A neutral Al vacancy (site 1 of 2) in Al2BAs3 (P3m1) (24-atom cell) was studied in PBEsol (remark: doubtful), where its total spin moment ms of the cell equals 0.172 μ_B and its maximum spin magnetic moment on a single atom equals 0.018 μ_B.

Within SevenNet-0 (machine-learned potential), a neutral vacancy on the La sublattice in lanthanum yttrium oxide (LaYO3) (P21/m) (30-atom cell, chemical potentials of the pure elements) is found to have a defect formation enthalpy ΔHf of 11.4 eV.

A neutral vacancy on the Ga sublattice in beta-gallium(II) sulfide (biaxially strained by +1% in the (0001) plane, cell of 32 atoms) was studied in PBE+D3(BJ) (remark: doubtful: the moment doesn't fit the electron count, so bands are partly filled on this k-mesh), where its total spin moment ms of the cell equals 0.563 μ_B and its maximum spin magnetic moment on a single atom equals 0.052 μ_B.

Within MACE-MPA-0+D3(BJ) (machine-learned potential), a sheet of Ga2SeS (P-3m1) (2 layers) is found to have a cleavage energy of 0.4 J/m^2.

A neutral vacancy on the Si sublattice (site 8 of 10) in Ge2Si5 (P1) (28-atom supercell) was studied in PBEsol, where its avg. 1NN radial relaxation around the defect (+ outward, − inward) equals -0.384 Å and its maximum host-atom displacement equals 0.581 Å.

Within PBEsol, the (11-20) surface of In2Ga2AlSb5 (R3m) (9.0 Å film) is found to have an EA of 4.0 eV.

A Ti substitutional on Cr in chromium(III) fluoride (CrF3) (R-3c) (site fraction 1/8) was studied in r2SCAN, where its cell length a equals 4.934 Å, its lattice parameter c equals 13.38 Å, its average distance from the dopant site to its 6 nearest neighbors equals 1.921 Å and its relative change in mean atomic volume equals 2.200 %.

Within PBEsol, an In substitutional on Sn (site 1 of 4) in ordered Sn0.5Ge0.125Si0.375 (R3m) (+1% equibiaxial strain parallel to (0001), In doping level 25%) is found to have an average DOS within approximately ±0.4 eV of the Fermi level of 0.258 states/eV per atom.

Within LDA, the (110) surface of zinc-blende GaAs (F-43m) (4.0 Å film) is found to have an ionization energy of 5.4 eV. When the (110) surface of GaAs (F-43m) is measured, the ionisation energy is 5.5 eV (zinc blende, single crystal, (110) face, cleaved in UHV).

Within PBEsol, Cu2Pt (010) (P21/m) (5.4 Å thick film) is found to have an E_vac − EF of 4.9 eV.

Within PBE, a neutral O vacancy (site 2 of 3) in SnGe3O8 (Cmmm) (24-atom cell, from the pure elements) (remark: doubtful: it includes the strain energy of another functional's geometry) is found to have a defect formation enthalpy ΔHf of 3.8 eV.

GeSiN2O (001) (P21) (9.6 Å thick film) was studied in PBEsol, where its ionization energy equals 6.5 eV.

Ga3PAsSb (010) (Imm2) (4.1 Å thick film) was studied in PBEsol, where its calculated energy gap equals 0.8 eV.

Within PET-OMat-S (machine-learned potential), a neutral S-on-Mo antisite (next to 6 S) in ordered MoS1.5Se0.5 (P3m1) (24-atom cell, chemical potentials of the pure elements) (remark: doubtful: it includes the strain energy of another functional's geometry) is found to have a defect formation enthalpy ΔHf of 6.4 eV.

Within r2SCAN+D3(BJ)-ATM, a neutral vacancy on the Se sublattice in 1T-titanium diselenide (P-3m1) (27-atom supercell) is found to have an average DOS within approximately ±0.4 eV of the Fermi level of 0.364 states/eV per atom.

Within MS2, a neutral vacancy on the Y sublattice in Al2GaYN4 (P-42m) (32-atom supercell) is found to have a total spin moment ms of the cell of 3 μ_B and a maximum spin magnetic moment on a single atom of 0.246 μ_B.

Within LDA, the (001) surface of orthorhombic MnP (Pnma) (8.8 Å film) (remark: doubtful: it includes the strain energy of another functional's geometry) is found to have a γ_surf of 2.5 J/m^2.

Within PBEsol, TiGeSi (010) (Fdd2) (10.8 Å thick film) is found to have a mean nearest-neighbour distance of 2.575 Å, a film thickness measured between the outermost atomic centers of 8.879 Å and a min. internuclear distance of 2.542 Å.

Pd3Na (100) (I4/mmm) (5.9 Å thick film) was studied in PBE (remark: doubtful: it includes the strain energy of another functional's geometry), where its γ_surf equals 0.8 J/m^2.

Within vdW-DF, niobium disulfide (NbS2) (P63/mmc) (remark: doubtful) is found to have an average DOS within approximately ±0.4 eV of the Fermi level of 0.694 states/eV per atom.

Within LDA, CoRh (10-11) (R-3m) (9.0 Å thick film) (remark: doubtful: it includes the strain energy of another functional's geometry) is found to have a γ_surf of 2.7 J/m^2.

WTi2Si5Ge (C2) was studied in PBEsol, where its mean atomic volume equals 14 A^3/atom.

PdCo3 (Pm-3m) was studied in MEAM (force field), where its mean atomic volume equals 12 A^3/atom.

Within PBEsol, the (11-20) surface of bismuth arsenide (BiAs) (R3m) (16.7 Å thick film) is found to have an EA of 4.5 eV.

Within r2SCAN, Hf2N2O (100) (C2/m) (4.4 Å thick film) is found to have a calculated lowest direct bandgap of 2.442 eV.

Within r2SCAN, chalcopyrite GaP0.5As0.5 (I-42d) (remark: doubtful: it includes the strain energy of another functional's geometry) is found to have a formation energy per atom of -0.5 eV atom⁻¹.

A P substitutional on S in wurtzite zinc sulphide (P63mc) (site fraction 1/18) was studied in r2SCAN+SOC (remark: doubtful: it includes the strain energy of another functional's geometry), where its ΔE_sub equals 2.7 eV.

BaTe2 (I4/mcm) was studied in PBEsol, where its cell length a equals 7.066 Å and its lattice parameter c equals 8.945 Å. In experiments on it, a = 7.181, c = 8.898 Å (single crystal, single-crystal X-ray diffraction).

Al6NiPt3 (11-20) (P3m1) (8.3 Å thick film) was studied in r2SCAN, where its E_vac − EF equals 4.8 eV.

Within PBEsol, the (001) surface of tungsten digermanide (WGe2) (I4/mmm) (4.1 Å thick film) is found to have a mean nearest-neighbour distance of 2.644 Å, a film thickness measured between the outermost atomic centers of 2.626 Å and a min. internuclear distance of 2.626 Å.

A neutral Zr-on-C antisite in Zr2CS MAX phase (P63/mmc) (32-atom cell, from the pure elements) was studied in PET-OMAD-S (machine-learned potential), where its defect formation enthalpy ΔHf equals 9.0 eV.

Within PBE+D3(BJ), Se substituting for Br in AuBr (P42/ncm) (under +1.2% of biaxial strain in the (001) plane, 1 in 16) is found to have a cell length a of 4.256 Å, a lattice parameter c of 12.07 Å, an average distance from the dopant site to its 2 nearest neighbors of 2.395 Å and a relative change in mean atomic volume of -0.654 %.